Calculated properties

At the SevenNet-l3i5 (machine-learned potential) level, MnFe2Ni in P4mm shows a volume of 11.3 Å³/atom.
At the DFT (PBE) level, AlIr in No. 166 shows a volume of 13.7 Å³/atom.
At the SevenNet-l3i5 (machine-learned potential) level, NbTi2CN2 in No. 71 shows a volume of 10.3 Å³/atom.
At the DFT (PBEsol) level, Al3Ga3In2N8 in No. 6 shows a volume of 12.0 Å³/atom.
According to r2SCAN meta-GGA, Cd2HgS2Te in P3m1 has a volume of 28.7 Å³/atom.
According to PET-MAD-S 1.6 (machine-learned potential), Ge3Si3N8 in No. 44 has a volume of 9.0 Å³/atom.
According to PET-OMat-S (machine-learned potential), Ta2AsPO10 in No. 5 has a volume of 14.0 Å³/atom.
According to PET-MAD-S 1.6 (machine-learned potential), Cd2Hg6SeSTe6 in R3m has a volume of 33.4 Å³/atom.
At the MACE-MPA-0 (machine-learned potential) level, Cd2Pb5SnSe2Te6 in No. 69 shows a volume of 32.2 Å³/atom.
According to DFT (PBE), Sr2SeS in P4/mmm has a volume of 29.5 Å³/atom.
At the PET-MAD-S 1.6 (machine-learned potential) level, ZnMgSSe in No. 156 shows a volume of 22.8 Å³/atom.
In the lab, CdSe (P63mc) shows a volume of 28.05 Å³/atom (diffraction). According to PBE+D4, wurtzite cadmium(II) selenide in No. 186 has a volume of 28.9 Å³/atom.
At the DFT (PBE) level, BaPbCaWO6 in I-4 shows a volume of 14.9 Å³/atom.
At the DFT (PBEsol) level, Hf2SnSiO8 in No. 6 shows a volume of 11.2 Å³/atom.
According to MACE-MPA-0 (machine-learned potential), ZnAlInO4 in No. 160 has a volume of 11.6 Å³/atom.
Experiment gives ZnCO3 (R-3c) a volume of 9.39 Å³/atom (diffraction). At the DFT (PBEsol) level, calcite-type zinc(II) carbonate shows a volume of 9.3 Å³/atom.
At the DFT (PBEsol) level, SnHf3O8 in No. 42 (remark: doubtful: the cell's symmetry or starting geometry may have kept it from a lower structure) shows a volume of 11.0 Å³/atom.
In the lab, TaTe4 (P4cc) shows a volume of 28.89 Å³/atom (diffraction). According to PET-OMat-S (machine-learned potential), tantalum tetratelluride in No. 124 has a volume of 30.0 Å³/atom.
According to PBE+D3(BJ), Sn3S4Se2 in No. 8 has a volume of 23.6 Å³/atom.
When SiO2 (C2221) is measured, the volume is 15.08 Å³/atom (diffraction). According to PBE+D3(BJ), orthorhombic tridymite (silicon dioxide) in No. 20 has a volume of 13.3 Å³/atom.
According to DFT (PBEsol), Sn3Si5Ge4 in No. 157 has a volume of 24.3 Å³/atom.
Experiment gives ScCu (Pm-3m) a volume of 17.26 Å³/atom (diffraction). At the PET-OMAD-S (machine-learned potential) level, ScCu in No. 63 shows a volume of 17.0 Å³/atom.
According to vdW-DF-C09, NiSb2Te4 in R-3m has a volume of 27.5 Å³/atom.
At the DFT (PBEsol) level, MgZnSiO4 in Imma shows a volume of 9.6 Å³/atom.